- RbKCu2F6 in No. 97, at 4 gigapascals: DFT-HSE06 (remark: doubtful) computed energy band gap 2.69 eV
- CsBrF6 in R-3m: DFT-r2SCAN (remark: doubtful: two programs disagree under PBEsol) volume 18.4 Å3/atom; vs measured: CsBrF6 (R-3): volume 17.48 Å³/atom (diffraction)
- SbN9 in No. 148: r2SCAN+rVV10 effective mass of electrons 1.68 mₑ
- LiNa2AgO2 in I4/mmm: MS0 volume 14.4 Å3/atom